PBEsol, with HSE06's band energies gives tetragonal ordered Cd0.75Zn0.25Te in I-42m an n-type weighted mobility μn(md*/m0)^(3/2) of 51 cm²/(V s), a μ(m*_DOS/m0)^(3/2) for holes of 67 cm²/(V s), a basal-plane hole mobility (tetragonal, trigonal or hexagonal crystal) of 140 cm²/(V s), a μe ∥ c in a uniaxial crystal of 1400 cm²/(V s) and an ambipolar electron-hole mobility of 256 cm²/(V s).
DFT (r2SCAN) gives trigonal AlMoO3 in P-31m a net spin moment of 0.00 μB/atom.
vdW-DF-cx predicts that orthorhombic Na2PdTeSe in Imm2 has a cell volume per atom of 24.7 Å³/atom.
DFT (r2SCAN) predicts that monoclinic Y2NbRu2 in C2/c has a cell volume per atom of 21.4 Å³/atom.
DFT (r2SCAN) gives cubic TlNi2O4(110) surface in Fd-3m a surface formation energy of 1.01 J/m².
the bands' velocities (r2SCAN, with PBEsol's spin-orbit correction) gives tetragonal HfTaSi2AsSe in P4mm (spin-orbit: if heavy) an unscreened plasma frequency (r2SCAN, spin-orbit corrected where applicable) of 2.25 eV.
DFT (r2SCAN) predicts that orthorhombic CuInS2 in Pmc21 has a density ρ of 4.74 g/cm³, a ΔE vs. competing phases of 5 meV per atom and a crystal binding energy relative to isolated atoms of 3.69 eV per atom. Experimentally, CuInS2 (chalcopyrite, I-42d) has a density of 4.71 g/cm³.
DFT (r2SCAN) predicts that rhombohedral Li3Ti3Ta2Co5Ge5 in R3m has a density ρ of 8.34 g/cm³, a ΔE vs. competing phases of 2 meV per atom and a crystal binding energy relative to isolated atoms of 4.81 eV per atom.
phonons at Γ and the response to a field (r2SCAN) predicts that trigonal CsCu3O2 in P-3m1 (temperature: 900, bands: hse06, carriers: electrons, doping: 19) has a DC dielectric constant specified in the AMSET settings of 8.0 and an effective phonon energy for polar optical scattering of 11 meV.
DFT (r2SCAN) predicts that Sr3Ta2O8 in C2/c has a cell volume per atom of 15.3 Å³/atom.
r2SCAN+D4, with independent particles predicts that trigonal Li2LuCu2Te4 in P-3m1 has an extinction coefficient κ of the film at a wavelength of 248 nm of 2.02 and a film refractive index at 248 nm of 2.84.
DFT (r2SCAN) predicts that orthorhombic CaSi7As2 in Amm2 has a density ρ of 2.98 g/cm³, a crystal binding energy relative to isolated atoms of 4.26 eV per atom and an electronic DOS g(EF) of 0.14 per eV per atom.
r2SCAN+U predicts that KFePtO4 in Pmmn has a cell volume per atom of 14.5 Å³/atom.
r2SCAN+U with independent particles and r2SCAN+U's gap gives FeGaRh2O6 in Pc a difference in optical absorption threshold between polarizations of 0.03 eV, an ε∞ (IPA) of 8.79, an α(589 nm) of 16.94 per μm and a maximum theoretical power conversion efficiency (PCE) of a solar absorber layer 50 nm thick of 22.2 %.
r2SCAN+rVV10 predicts that chalcopyrite CuAlSe2 has a cell volume per atom of 21.4 Å³/atom. Experimentally, it has a volume of 21.54 Å³/atom (diffraction).
an index that was given by hand predicts that MnP-type IrSi in Pnma (gap: HSE06) (remark: with an index that was given by hand) has a two-pitch best-focus delta of the mask of 5.0 nm, a thickness for OD 3 at 193 nm of 36 nm, a dense-line contrast of the mask of 95.3 %, a film refractive index at 193 nm of 2.78 and an extinction coefficient κ of the film at a wavelength of 193 nm of 2.80.